Relaxed structures from a DFT study of Li on Si's site in Si2CN4 (Aea2)

They can include metastable forms and reference structures, such as a clean host or a free molecule. Learned potentials proposed many of the starting structures, and made any amorphous part.

A periodic cell (C12LiN48Si23, charge -3), relaxed in r2SCAN with forces of up to 0.17 eV/Å left:
84
Lattice="10.9346 0 0 5.4673 -6.963 -7.2743 5.4673 6.963 -7.2743" pbc="T T T"
C 16.394 0.045 -14.355
C 10.676 -0.1 -14.059
N 19.377 -1.191 -11.903
N 13.858 -1.137 -11.901
C 19.128 -0.011 -11.904
C 13.652 0.052 -11.814
N 18.834 1.155 -11.823
N 13.456 1.23 -11.651
Si 7.668 -4.188 -9.736
Si 13.174 -4.106 -9.706
Si 15.956 -2.93 -9.68
Si 10.401 -2.818 -9.72
Si 16.939 2.766 -9.71
Si 11.482 2.861 -9.732
Si 8.714 4.111 -9.684
Si 14.248 4.157 -9.691
N 10.725 -1.16 -9.531
C 16.431 -0.062 -9.48
C 10.928 0.028 -9.517
N 16.533 1.148 -9.46
N 16.322 -1.257 -9.447
N 11.122 1.219 -9.445
N 17.093 -3.976 -9.143
N 11.656 -3.734 -8.961
N 8.913 -3.217 -8.971
N 14.39 -3.178 -8.961
N 12.99 3.22 -8.957
N 7.529 3.092 -8.948
N 15.747 3.744 -8.95
N 10.248 3.787 -8.945
Si 11.504 -4.085 -7.278
Si 8.715 -2.913 -7.268
Si 14.222 -2.733 -7.281
N 13.444 -1.175 -7.317
Si 7.698 2.763 -7.267
Si 13.153 2.849 -7.284
Si 15.949 4.15 -7.275
Si 10.404 4.17 -7.282
Li 5.85 -4.282 -7.219
C 13.484 0.02 -7.179
N 11.086 -5.724 -7.056
N 8.362 -1.231 -7.087
C 8.263 -0.036 -7.061
N 10.768 5.811 -7.052
N 8.189 1.174 -6.978
N 13.5 1.221 -7
N 5.554 5.663 -6.948
N 4.95 -5.921 -6.587
N 14.398 3.792 -6.564
N 7.658 -3.898 -6.504
N 13.02 -3.781 -6.532
N 10.317 -3.094 -6.549
N 15.652 -2.746 -6.484
N 6.168 3.059 -6.541
N 11.64 3.232 -6.537
N 8.886 3.806 -6.546
Si 13.149 -4.154 -4.862
Si 7.661 -4.109 -4.887
Si 10.415 -2.799 -4.856
Si 4.899 -2.733 -4.859
Si 6.05 2.797 -4.853
Si 14.254 4.136 -4.892
Si 8.758 4.2 -4.868
Si 11.496 2.863 -4.85
N 11.085 1.221 -4.681
N 10.808 -1.171 -4.55
C 10.95 0.026 -4.64
N 5.754 1.173 -4.543
C 5.459 0.01 -4.41
N 5.175 -1.144 -4.207
N 13.054 3.157 -4.178
N 11.627 -3.784 -4.105
N 6.155 -3.701 -4.109
N 3.417 -3.231 -4.061
N 8.91 -3.144 -4.085
N 7.55 3.222 -4.111
N 4.823 3.765 -4.124
N 10.265 3.835 -4.141
N 2.774 1.149 -2.36
C 2.779 -0.048 -2.246
C 8.244 0.018 -2.182
N 7.996 1.195 -2.235
N 2.8 -1.253 -2.096
N 8.469 -1.166 -2.089

A periodic cell (C12LiN48Si23, charge -1), relaxed in r2SCAN with forces of up to 0.18 eV/Å left:
84
Lattice="10.9346 0 0 5.4673 -6.963 -7.2743 5.4673 6.963 -7.2743" pbc="T T T"
C 16.422 0.031 -14.291
N 19.155 1.243 -11.97
C 19.143 0.043 -11.878
N 14.003 -1.167 -11.802
C 13.658 -0.003 -11.776
N 19.136 -1.16 -11.736
N 13.319 1.15 -11.685
N 10.23 -3.042 -11.323
N 17.085 3.028 -11.333
Si 7.774 -4.352 -9.699
Si 13.081 -4.145 -9.67
Si 16.928 2.613 -9.657
Si 11.472 2.868 -9.674
Si 14.239 4.124 -9.694
Si 15.89 -3.087 -9.627
Si 10.331 -2.763 -9.623
Si 8.693 4.053 -9.597
C 16.575 -0.303 -9.407
C 10.883 0.048 -9.382
N 16.617 0.914 -9.444
N 11.147 1.223 -9.395
N 16.55 -1.523 -9.33
N 10.609 -1.127 -9.312
N 17.02 -4.433 -9.083
N 11.589 -3.72 -8.912
N 14.361 -3.277 -8.891
N 8.818 -3.229 -8.901
N 7.51 3.002 -8.891
N 12.978 3.257 -8.909
N 15.735 3.67 -8.929
N 10.234 3.766 -8.878
N 16.41 -5.579 -8.481
N 16.328 6.089 -7.518
Si 15.934 4.365 -7.352
N 13.583 -1.064 -7.347
Si 11.465 -4.085 -7.229
Si 8.669 -2.892 -7.187
Si 14.183 -2.687 -7.237
C 13.637 0.128 -7.163
Si 7.646 2.799 -7.182
Si 13.215 2.932 -7.239
Si 10.417 4.157 -7.219
N 11.155 -5.743 -6.983
Li 5.851 -4.136 -7.046
N 8.329 -1.203 -6.995
N 13.687 1.328 -6.955
N 10.762 5.8 -7
C 8.092 -0.025 -6.921
N 7.847 1.163 -6.792
N 7.602 -3.911 -6.465
N 12.957 -3.673 -6.481
N 10.263 -3.128 -6.492
N 11.678 3.224 -6.479
N 6.179 3.431 -6.479
N 8.915 3.748 -6.467
N 14.405 4.014 -6.527
N 15.6 -2.824 -6.412
Si 7.621 -4.148 -4.844
Si 13.168 -4.104 -4.833
Si 10.415 -2.899 -4.797
Si 4.885 -2.664 -4.785
Si 11.514 2.749 -4.834
Si 5.958 2.952 -4.831
Si 8.766 4.144 -4.791
Si 14.18 4.228 -4.81
N 11.205 1.092 -4.69
N 5.514 1.33 -4.681
C 11.024 -0.099 -4.596
C 5.37 0.141 -4.501
N 10.859 -1.287 -4.448
N 5.208 -1.036 -4.267
N 6.126 -3.684 -4.057
N 8.903 -3.247 -4.057
N 13.025 3.138 -4.071
N 7.483 3.241 -4.062
N 10.25 3.639 -4.052
N 3.378 -3.132 -3.997
N 2.928 1.055 -2.313
N 8.504 -1.176 -2.188
C 8.167 -0.017 -2.231
N 7.83 1.143 -2.231
C 2.847 -0.139 -2.137
N 2.77 -1.32 -1.908
C 11.017 0.225 -0.786

A periodic cell (C12LiN48Si23, charge +1), relaxed in r2SCAN with forces of up to 0.18 eV/Å left:
84
Lattice="10.9346 0 0 5.4673 -6.963 -7.2743 5.4673 6.963 -7.2743" pbc="T T T"
C 16.395 -0.087 -14.339
C 10.567 0.111 -13.928
N 13.701 1.195 -12.345
C 13.692 -0.006 -12.138
N 13.697 -1.186 -11.921
N 18.708 1.141 -11.869
C 19.088 -0.006 -11.824
N 19.421 -1.161 -11.702
N 11.735 2.98 -11.217
Si 8.834 4.104 -9.784
Si 7.557 -4.195 -9.703
Si 13.164 -4.193 -9.737
Si 10.389 -2.918 -9.695
Si 15.928 -2.724 -9.699
Si 16.933 2.939 -9.708
Si 11.561 2.672 -9.556
Si 14.226 4.157 -9.636
C 16.338 0.125 -9.473
N 16.455 1.329 -9.476
N 10.796 -1.312 -9.354
N 16.184 -1.072 -9.408
C 11.032 -0.131 -9.325
N 11.308 1.039 -9.21
N 16.998 -3.825 -9.087
N 14.32 -3.103 -8.98
N 7.546 3.24 -9.005
N 11.653 -3.849 -8.924
N 8.864 -3.291 -8.947
N 13.062 3.15 -8.854
N 10.283 3.647 -8.945
N 15.767 3.958 -8.922
Li 15.772 -5.115 -8.305
Si 13.648 -2.638 -7.529
Si 11.367 -4.249 -7.262
Si 8.704 -2.742 -7.348
Si 7.646 2.877 -7.323
Si 10.41 4.061 -7.278
Si 13.21 2.906 -7.17
Si 15.93 4.341 -7.225
N 8.483 -1.114 -7.132
C 8.21 0.063 -7.129
N 7.955 1.231 -7.077
N 10.809 5.686 -7.077
N 11.053 -5.852 -7.006
N 13.8 -1.141 -6.918
C 13.726 0.085 -6.928
N 13.663 1.268 -6.857
N 5.458 5.893 -6.872
N 15.744 -5.703 -6.456
N 12.902 -3.775 -6.547
N 10.124 -3.285 -6.514
N 11.641 3.138 -6.502
N 6.148 3.218 -6.544
N 8.885 3.774 -6.538
N 14.394 3.925 -6.492
N 6.071 -2.938 -6.406
N 7.265 -3.354 -6.297
Si 13.154 -4.166 -4.869
Si 10.401 -2.777 -4.869
Si 6.012 2.774 -4.892
Si 8.719 4.155 -4.87
Si 5.182 -2.968 -4.768
N 10.653 -1.118 -4.766
Si 11.452 2.874 -4.801
Si 14.23 4.171 -4.801
Si 7.749 -4.206 -4.746
C 10.841 0.072 -4.659
N 5.703 1.099 -4.668
N 5.471 -1.308 -4.565
C 5.588 -0.101 -4.641
N 11.002 1.258 -4.516
N 3.574 -3.305 -4.217
N 11.688 -3.627 -4.107
N 7.527 3.133 -4.12
N 13.012 3.163 -4.131
N 4.798 3.69 -4.083
N 10.239 3.918 -4.126
N 8.943 -3.217 -4.03
N 3.123 -1.203 -2.371
C 2.785 -0.041 -2.297
N 8.234 -1.182 -2.216
C 8.26 0.015 -2.187
N 2.473 1.117 -2.188
N 8.318 1.234 -2.095

A periodic cell (C12LiN48Si23, charge +3), relaxed in r2SCAN with forces of up to 0.13 eV/Å left:
84
Lattice="10.9346 0 0 5.4673 -6.963 -7.2743 5.4673 6.963 -7.2743" pbc="T T T"
C 16.489 0.009 -14.31
C 11.738 0.1 -13.712
N 12.372 1.073 -13.299
N 19.097 1.246 -12.133
Si 13.02 2.093 -11.945
C 19.232 0.069 -11.844
N 13.75 -1.434 -11.726
N 19.396 -1.102 -11.603
N 11.597 2.917 -11.373
C 13.682 -0.308 -11.328
N 13.586 0.846 -10.924
Si 14.164 4.07 -9.866
Si 13.188 -4.273 -9.755
Si 10.46 -2.944 -9.776
Si 15.791 -2.648 -9.786
Si 8.814 4.271 -9.786
Si 11.471 2.759 -9.65
Si 16.932 3.002 -9.745
Si 7.645 -4.086 -9.577
N 16.132 -1.023 -9.605
C 16.361 0.172 -9.557
N 16.592 1.349 -9.468
N 11.069 1.058 -9.286
N 14.312 -3.125 -9.057
C 10.82 -0.087 -9.106
N 11.664 -3.883 -9.021
N 8.941 -3.166 -8.979
N 12.998 3.174 -8.957
N 7.532 3.373 -9.034
N 10.274 3.776 -8.969
N 15.706 4.014 -8.999
N 10.529 -1.303 -8.899
N 17.042 -3.45 -8.739
Si 9.376 -2.142 -7.685
N 6.045 -3.477 -7.421
Si 14.214 -2.681 -7.412
Si 7.651 2.954 -7.371
Si 11.536 -4.141 -7.321
Si 13.25 2.947 -7.264
Si 10.45 4.138 -7.277
Si 15.953 4.484 -7.277
N 7.869 1.27 -7.174
N 13.95 -1.072 -7.063
C 8.1 0.106 -7.098
N 10.749 5.806 -7.066
Li 13.661 -5.894 -7.044
N 8.303 -1.103 -6.979
C 13.844 0.142 -7.037
N 13.742 1.339 -6.955
N 11.38 -5.787 -6.945
N 5.581 6.132 -6.894
N 15.891 -3.116 -6.751
N 13.107 -3.753 -6.621
N 10.332 -3.105 -6.64
N 6.168 3.348 -6.589
N 11.703 3.209 -6.514
N 8.939 3.747 -6.548
N 14.385 4.073 -6.531
Si 6.002 2.758 -4.973
Si 13.186 -4.048 -4.898
Si 5.11 -2.897 -4.903
Si 10.291 -2.885 -4.928
Si 8.754 3.956 -4.862
C 5.553 -0.08 -4.798
N 5.514 1.13 -4.831
Si 11.539 2.743 -4.848
Si 14.216 4.233 -4.798
N 5.596 -1.294 -4.731
C 10.838 -0.065 -4.665
N 11.216 1.087 -4.682
N 10.44 -1.21 -4.622
N 8.814 -3.532 -4.253
N 11.655 -3.695 -4.183
N 3.524 -3.113 -4.204
N 7.548 2.918 -4.177
N 4.856 3.806 -4.158
N 10.28 3.674 -4.095
N 12.995 3.225 -4.015
N 8.192 -1.237 -2.567
N 3.091 -1.027 -2.308
C 8.184 -0.071 -2.301
C 2.678 0.1 -2.177
N 2.263 1.229 -1.996
N 8.168 1.113 -1.931

A periodic cell (C12LiN48Si23, charge -2, atomic moments summing to 0.7 μB), relaxed in r2SCAN with forces of up to 0.19 eV/Å left:
84
Lattice="10.9346 0 0 5.4673 -6.963 -7.2743 5.4673 6.963 -7.2743" pbc="T T T"
C 16.393 0.039 -14.347
C 10.848 -0.134 -13.942
N 10.852 0.954 -13.436
N 19.326 -1.186 -11.869
N 13.786 -1.145 -11.891
C 19.118 0.002 -11.915
N 18.883 1.18 -11.9
C 13.656 0.058 -11.849
N 13.525 1.251 -11.739
Si 7.654 -4.193 -9.733
Si 13.148 -4.123 -9.712
Si 15.94 -2.948 -9.675
Si 10.385 -2.803 -9.714
Si 16.942 2.74 -9.726
Si 11.472 2.859 -9.719
Si 8.709 4.119 -9.685
Si 14.235 4.148 -9.699
N 10.727 -1.16 -9.475
C 16.454 -0.097 -9.464
C 10.927 0.029 -9.494
N 16.595 1.107 -9.505
N 16.316 -1.288 -9.367
N 11.124 1.219 -9.448
N 17.064 -4.025 -9.15
N 11.63 -3.746 -8.971
N 8.886 -3.195 -8.976
N 14.366 -3.193 -8.972
N 12.978 3.226 -8.952
N 15.722 3.684 -8.958
N 7.514 3.11 -8.947
N 10.238 3.788 -8.943
Si 11.48 -4.097 -7.292
Si 8.72 -2.859 -7.285
Si 14.208 -2.763 -7.301
N 13.604 -1.155 -7.255
Si 7.681 2.802 -7.264
Si 13.138 2.858 -7.28
Si 15.899 4.117 -7.31
Si 10.397 4.171 -7.279
Li 5.899 -4.366 -7.23
N 5.433 5.725 -7.23
N 8.407 -1.187 -7.083
C 13.574 0.041 -7.147
N 11.089 -5.731 -7.048
C 8.227 -0.002 -7.042
N 13.529 1.244 -6.996
N 10.764 5.806 -7.043
N 8.066 1.195 -6.941
N 10.293 -3.115 -6.552
N 14.376 3.824 -6.557
N 7.61 -3.792 -6.5
N 12.989 -3.759 -6.542
N 15.637 -2.974 -6.492
N 6.163 3.157 -6.525
N 11.626 3.222 -6.533
N 8.879 3.816 -6.538
Si 7.663 -4.089 -4.881
Si 13.141 -4.133 -4.873
Si 4.907 -2.782 -4.865
Si 10.41 -2.8 -4.862
Si 8.745 4.2 -4.856
Si 14.226 4.151 -4.874
Si 6.025 2.826 -4.844
Si 11.48 2.857 -4.844
N 11.055 1.222 -4.658
N 10.827 -1.178 -4.593
C 10.944 0.023 -4.65
N 5.668 1.212 -4.552
C 5.431 0.028 -4.522
N 5.191 -1.146 -4.419
N 13.041 3.149 -4.173
N 11.621 -3.788 -4.114
N 6.165 -3.698 -4.091
N 3.414 -3.217 -4.067
N 8.905 -3.135 -4.089
N 7.538 3.205 -4.115
N 4.811 3.814 -4.127
N 10.258 3.848 -4.138
N 2.789 1.163 -2.329
C 2.795 -0.036 -2.24
C 8.233 0.007 -2.184
N 7.969 1.183 -2.199
N 2.819 -1.242 -2.105
N 8.488 -1.171 -2.111

A periodic cell (C12LiN48Si23, atomic moments summing to 0.7 μB), relaxed in r2SCAN with forces of up to 0.17 eV/Å left:
84
Lattice="10.9346 0 0 5.4673 -6.963 -7.2743 5.4673 6.963 -7.2743" pbc="T T T"
C 16.453 0.01 -14.285
N 19.17 1.257 -12.003
C 13.676 0.013 -11.87
C 19.149 0.058 -11.883
N 13.335 1.173 -11.871
N 14.015 -1.148 -11.821
N 19.139 -1.141 -11.715
N 10.228 -3.034 -11.32
N 17.08 3.019 -11.331
Si 7.776 -4.354 -9.715
Si 13.08 -4.146 -9.667
Si 16.931 2.608 -9.651
Si 14.244 4.136 -9.664
Si 15.898 -3.089 -9.619
Si 10.335 -2.761 -9.626
Si 11.475 2.858 -9.642
Si 8.689 4.054 -9.589
C 16.576 -0.308 -9.383
C 10.902 0.035 -9.368
N 16.619 0.908 -9.433
N 11.203 1.201 -9.406
N 16.551 -1.529 -9.287
N 10.602 -1.132 -9.271
N 17.03 -4.438 -9.078
N 11.582 -3.725 -8.909
N 14.364 -3.281 -8.888
N 8.809 -3.22 -8.897
N 7.507 3.008 -8.878
N 12.983 3.257 -8.898
N 10.227 3.748 -8.869
N 15.741 3.667 -8.924
N 16.396 -5.616 -8.56
N 16.339 6.081 -7.528
N 13.72 -1.056 -7.311
Si 15.926 4.366 -7.348
Si 11.472 -4.116 -7.236
Si 8.691 -2.808 -7.223
Si 14.196 -2.701 -7.243
Si 7.637 2.828 -7.17
Si 13.223 2.936 -7.226
Si 10.424 4.145 -7.212
C 13.713 0.139 -7.135
N 11.218 -5.769 -6.974
Li 5.798 -4.36 -7.018
N 8.358 -1.169 -6.962
N 10.765 5.787 -6.996
C 8.09 0.006 -6.899
N 13.712 1.338 -6.937
N 7.823 1.182 -6.776
N 12.937 -3.631 -6.47
N 10.207 -3.223 -6.481
N 11.68 3.209 -6.474
N 6.171 3.444 -6.473
N 8.918 3.754 -6.461
N 14.398 4.033 -6.519
N 7.526 -3.771 -6.442
N 15.61 -2.978 -6.393
Si 7.617 -4.112 -4.778
Si 13.167 -4.098 -4.828
Si 10.415 -2.913 -4.789
Si 4.884 -2.683 -4.77
Si 11.512 2.749 -4.827
Si 5.957 2.965 -4.826
Si 8.768 4.143 -4.786
Si 14.176 4.248 -4.803
N 11.211 1.09 -4.657
N 5.527 1.338 -4.666
C 11.028 -0.103 -4.618
N 10.864 -1.297 -4.528
C 5.382 0.144 -4.546
N 5.226 -1.045 -4.377
N 13.024 3.146 -4.074
N 7.478 3.262 -4.051
N 6.126 -3.682 -4.03
N 8.901 -3.235 -4.035
N 3.379 -3.122 -3.992
N 10.251 3.649 -4.045
N 2.946 1.064 -2.296
N 8.521 -1.166 -2.182
C 8.172 -0.011 -2.232
N 7.823 1.144 -2.24
C 2.866 -0.132 -2.129
N 2.793 -1.313 -1.902
C 11.025 0.206 -0.813

A periodic cell (C12LiN48Si23, charge +2, atomic moments summing to 0.7 μB), relaxed in r2SCAN with forces of up to 0.21 eV/Å left:
84
Lattice="10.9346 0 0 5.4673 -6.963 -7.2743 5.4673 6.963 -7.2743" pbc="T T T"
C 16.494 0.005 -14.32
C 11.711 0.092 -13.713
N 12.348 1.054 -13.293
N 19.082 1.237 -12.131
Si 12.996 2.106 -11.96
C 19.222 0.059 -11.854
N 13.738 -1.416 -11.745
N 19.393 -1.114 -11.62
N 11.583 2.922 -11.376
C 13.68 -0.292 -11.341
N 13.586 0.864 -10.943
Si 14.156 4.072 -9.863
Si 10.454 -2.951 -9.774
Si 15.841 -2.678 -9.756
Si 8.813 4.272 -9.79
Si 13.204 -4.249 -9.746
Si 11.464 2.76 -9.659
Si 16.926 2.991 -9.742
Si 7.602 -4.067 -9.567
N 16.078 -1.007 -9.637
C 16.338 0.174 -9.562
N 16.591 1.351 -9.454
N 11.073 1.054 -9.292
C 10.825 -0.091 -9.11
N 11.667 -3.882 -9.023
N 8.936 -3.161 -8.991
N 14.325 -3.116 -9.048
N 12.992 3.169 -8.958
N 7.524 3.384 -9.031
N 10.266 3.762 -8.965
N 15.7 4.011 -9
N 10.533 -1.305 -8.902
N 17.058 -3.48 -8.795
Si 9.362 -2.153 -7.692
N 6.144 -3.418 -7.38
Si 14.265 -2.72 -7.381
Si 7.65 2.969 -7.37
Si 11.533 -4.138 -7.324
Si 13.245 2.921 -7.265
Si 10.452 4.133 -7.279
Si 15.941 4.473 -7.275
N 7.884 1.291 -7.175
N 13.913 -1.095 -7.07
C 8.125 0.128 -7.098
N 10.766 5.798 -7.074
N 11.364 -5.787 -6.956
Li 13.764 -5.817 -7.047
N 8.342 -1.075 -6.971
C 13.826 0.116 -7.043
N 13.736 1.319 -6.961
N 5.548 6.127 -6.899
N 15.844 -3.167 -6.702
N 13.086 -3.758 -6.617
N 10.321 -3.107 -6.641
N 6.168 3.349 -6.584
N 11.696 3.195 -6.517
N 8.937 3.762 -6.547
N 14.379 4.053 -6.533
Si 6.008 2.753 -4.966
Si 13.176 -4.051 -4.9
Si 5.084 -2.903 -4.947
Si 10.284 -2.886 -4.929
Si 8.763 3.973 -4.856
C 5.553 -0.085 -4.772
N 5.528 1.129 -4.819
Si 11.535 2.749 -4.843
Si 14.214 4.215 -4.801
N 5.579 -1.295 -4.681
C 10.835 -0.065 -4.662
N 11.203 1.09 -4.678
N 10.445 -1.213 -4.619
N 8.803 -3.518 -4.253
N 11.642 -3.702 -4.182
N 3.509 -3.121 -4.199
N 7.555 2.934 -4.172
N 4.858 3.804 -4.158
N 10.285 3.694 -4.1
N 13.001 3.208 -4.03
N 8.184 -1.234 -2.551
N 3.129 -1.029 -2.305
C 8.178 -0.065 -2.293
C 2.732 0.108 -2.18
N 2.342 1.241 -2.004
N 8.166 1.121 -1.933

A periodic cell (C12LiN48Si23, charge +3), relaxed in r2SCAN with forces of up to 0.19 eV/Å left:
84
Lattice="10.9346 0 0 5.4673 -6.963 -7.2743 5.4673 6.963 -7.2743" pbc="T T T"
C 16.468 -0.026 -14.225
N 13.544 1.087 -12.026
C 19.183 0.125 -11.826
N 18.876 1.285 -11.828
N 19.499 -1.042 -11.744
C 13.801 -0.025 -11.682
N 14.104 -1.205 -11.347
N 11.562 2.946 -11.252
Si 15.266 -2.086 -10.114
Si 13.143 -4.124 -9.691
N 10.981 -1.255 -9.659
Si 16.862 2.979 -9.699
Si 10.487 -2.829 -9.637
Si 8.709 4.121 -9.623
Si 14.117 4.171 -9.649
C 16.415 0.158 -9.477
N 16.419 1.347 -9.462
Si 11.438 2.719 -9.544
N 16.388 -1.074 -9.445
C 11.024 -0.068 -9.426
N 11.108 1.102 -9.167
N 8.946 -3.264 -8.954
N 14.338 -3.012 -8.994
N 11.645 -3.855 -8.902
N 7.444 3.182 -8.932
N 12.958 3.153 -8.869
N 10.214 3.732 -8.884
N 15.662 3.937 -8.93
N 16.735 -6.072 -7.949
C 5.639 6.813 -7.393
Si 8.685 -2.841 -7.336
Si 14.296 -2.735 -7.286
Si 7.559 2.777 -7.266
Si 11.503 -4.173 -7.217
N 8.379 -1.207 -7.17
Si 13.105 2.832 -7.181
Si 10.349 4.141 -7.215
Si 15.868 4.245 -7.222
N 6.095 -3.342 -7.098
C 8.195 -0.015 -7.104
N 8.03 1.175 -6.993
N 11.293 -5.816 -6.918
N 14.225 -1.1 -6.918
C 13.869 0.064 -6.907
N 10.724 5.762 -6.916
N 13.552 1.223 -6.842
N 5.523 5.724 -6.762
N 13.043 -3.662 -6.516
N 7.252 -3.591 -6.468
N 10.152 -3.284 -6.514
N 6.02 3.049 -6.509
N 11.542 3.128 -6.462
N 8.758 3.829 -6.544
N 14.293 3.909 -6.527
N 4.977 -3.213 -6.437
Si 10.297 -2.784 -4.866
Si 8.609 4.097 -4.9
Si 14.111 4.324 -4.901
Si 7.579 -4.19 -4.78
Si 13.107 -4.038 -4.824
N 10.543 -1.097 -4.752
Si 5.907 2.677 -4.848
Si 11.408 2.835 -4.767
Si 4.988 -2.911 -4.662
C 10.818 0.056 -4.555
N 5.582 -1.359 -4.491
C 5.631 -0.152 -4.527
N 5.727 1.046 -4.495
N 11.06 1.226 -4.274
N 11.589 -3.626 -4.099
N 8.806 -3.222 -4.065
N 7.37 3.239 -4.084
N 12.92 3.315 -4.121
N 10.132 3.804 -4.118
N 3.419 -3.132 -4.049
N 4.537 3.47 -3.957
Si 3.065 2.682 -2.989
N 3.037 1.075 -2.748
C 2.972 -0.075 -2.384
N 8.174 -1.149 -2.212
C 8.203 0.049 -2.231
N 8.307 1.274 -2.224
Li 10.412 1.526 -2.202
N 2.902 -1.215 -2.019

A periodic cell (C12LiN48Si23, charge +2, atomic moments summing to 0.7 μB), relaxed in r2SCAN with forces of up to 0.14 eV/Å left:
84
Lattice="10.9346 0 0 5.4673 -6.963 -7.2743 5.4673 6.963 -7.2743" pbc="T T T"
C 16.451 -0.013 -14.238
N 13.538 1.083 -11.957
N 19.484 -1.051 -11.758
C 19.167 0.117 -11.83
N 18.851 1.273 -11.822
C 13.797 -0.031 -11.641
N 14.104 -1.22 -11.324
N 11.575 2.974 -11.274
Si 15.264 -2.095 -10.099
Si 13.147 -4.119 -9.68
N 10.976 -1.24 -9.672
Si 16.876 2.979 -9.695
Si 14.125 4.158 -9.655
Si 10.479 -2.816 -9.626
Si 11.446 2.746 -9.579
Si 8.725 4.115 -9.64
C 11.024 -0.049 -9.453
C 16.427 0.155 -9.47
N 16.389 -1.075 -9.446
N 16.451 1.343 -9.448
N 11.111 1.123 -9.211
N 14.366 -3.051 -8.977
N 11.648 -3.835 -8.899
N 8.943 -3.253 -8.944
N 7.456 3.192 -8.927
N 12.956 3.161 -8.869
N 10.221 3.735 -8.884
N 15.669 3.926 -8.929
N 16.74 -6.193 -8.065
C 5.649 6.74 -7.434
Si 8.655 -2.843 -7.309
Si 14.33 -2.775 -7.255
Si 7.573 2.785 -7.26
Si 11.492 -4.148 -7.212
N 6.096 -3.395 -7.21
N 8.433 -1.173 -7.222
Si 13.098 2.827 -7.184
Si 10.349 4.146 -7.217
Si 15.872 4.213 -7.219
C 8.236 0.009 -7.118
N 14.122 -1.116 -6.986
N 8.076 1.201 -6.975
N 11.256 -5.8 -6.94
C 13.806 0.05 -6.939
N 10.726 5.769 -6.924
N 13.515 1.219 -6.841
N 5.533 5.689 -6.736
N 13.024 -3.672 -6.511
N 7.306 -3.601 -6.466
N 10.156 -3.258 -6.505
N 6.029 3.031 -6.5
N 11.54 3.137 -6.458
N 8.756 3.857 -6.54
N 14.296 3.894 -6.526
N 4.919 -3.241 -6.449
Si 10.303 -2.78 -4.856
Si 8.611 4.106 -4.889
Si 14.115 4.312 -4.9
Si 7.579 -4.176 -4.836
Si 13.111 -4.041 -4.827
Si 5.907 2.669 -4.832
Si 11.408 2.837 -4.763
Si 4.989 -2.917 -4.741
N 10.542 -1.09 -4.709
C 5.61 -0.145 -4.487
C 10.815 0.065 -4.522
N 5.729 1.055 -4.45
N 5.528 -1.344 -4.439
N 11.055 1.238 -4.258
N 11.599 -3.623 -4.092
N 8.822 -3.24 -4.061
N 3.429 -3.15 -4.058
N 7.37 3.245 -4.075
N 12.919 3.313 -4.114
N 10.136 3.802 -4.117
N 4.535 3.483 -3.951
Si 3.062 2.691 -2.968
N 3.039 1.081 -2.729
C 2.976 -0.075 -2.382
N 8.206 -1.152 -2.212
C 8.221 0.046 -2.226
N 8.298 1.272 -2.209
Li 10.396 1.702 -2.118
N 2.913 -1.22 -2.034

A periodic cell (C12LiN48Si23, charge +1), relaxed in r2SCAN with forces of up to 0.13 eV/Å left:
84
Lattice="10.9346 0 0 5.4673 -6.963 -7.2743 5.4673 6.963 -7.2743" pbc="T T T"
C 16.445 0.002 -14.28
N 19.178 1.27 -12.045
C 13.676 0.018 -11.872
C 19.142 0.072 -11.899
N 13.33 1.177 -11.86
N 14.024 -1.141 -11.844
N 19.125 -1.124 -11.713
N 10.22 -3.02 -11.318
N 17.074 3.017 -11.327
Si 7.785 -4.357 -9.72
Si 13.072 -4.143 -9.676
Si 14.23 4.139 -9.676
Si 15.886 -3.07 -9.62
Si 10.327 -2.755 -9.624
Si 16.92 2.604 -9.648
Si 11.476 2.85 -9.648
Si 8.684 4.048 -9.58
C 16.57 -0.307 -9.369
C 10.911 0.03 -9.36
N 16.603 0.907 -9.43
N 11.221 1.192 -9.414
N 16.555 -1.529 -9.262
N 10.605 -1.135 -9.246
N 17.016 -4.457 -9.095
N 11.571 -3.736 -8.914
N 14.351 -3.267 -8.891
N 8.801 -3.218 -8.904
N 7.499 3.001 -8.883
N 12.976 3.268 -8.896
N 10.225 3.736 -8.873
N 15.728 3.669 -8.926
N 16.402 -5.577 -8.527
N 16.336 6.081 -7.595
Si 14.168 -2.676 -7.258
N 13.751 -1.03 -7.297
Si 15.916 4.344 -7.349
Si 11.459 -4.135 -7.247
Si 8.661 -2.825 -7.225
Si 7.629 2.821 -7.174
Si 13.211 2.958 -7.225
Si 10.41 4.135 -7.217
C 13.724 0.165 -7.12
N 11.243 -5.782 -6.962
N 8.359 -1.174 -6.96
N 10.73 5.786 -6.994
Li 5.774 -4.438 -6.902
C 8.076 -0.001 -6.899
N 13.707 1.36 -6.919
N 7.792 1.171 -6.775
N 7.526 -3.795 -6.46
N 12.915 -3.599 -6.47
N 10.196 -3.241 -6.483
N 11.672 3.217 -6.47
N 6.167 3.449 -6.471
N 8.912 3.738 -6.461
N 14.393 4.05 -6.518
N 15.569 -3.019 -6.385
Si 7.612 -4.107 -4.802
Si 13.157 -4.091 -4.824
Si 10.41 -2.918 -4.786
Si 4.875 -2.683 -4.753
Si 11.507 2.751 -4.824
Si 5.95 2.98 -4.821
Si 8.765 4.148 -4.791
Si 14.168 4.265 -4.799
N 5.525 1.347 -4.672
N 10.873 -1.301 -4.572
C 11.028 -0.103 -4.63
C 5.38 0.151 -4.574
N 11.204 1.092 -4.633
N 5.225 -1.041 -4.429
N 13.02 3.151 -4.072
N 7.473 3.273 -4.054
N 6.117 -3.684 -4.038
N 8.894 -3.232 -4.046
N 3.368 -3.114 -3.989
N 10.247 3.651 -4.04
N 2.941 1.06 -2.294
N 8.526 -1.161 -2.185
C 8.179 -0.005 -2.236
N 7.845 1.154 -2.24
C 2.866 -0.137 -2.125
N 2.794 -1.317 -1.893
C 11.033 0.21 -0.845
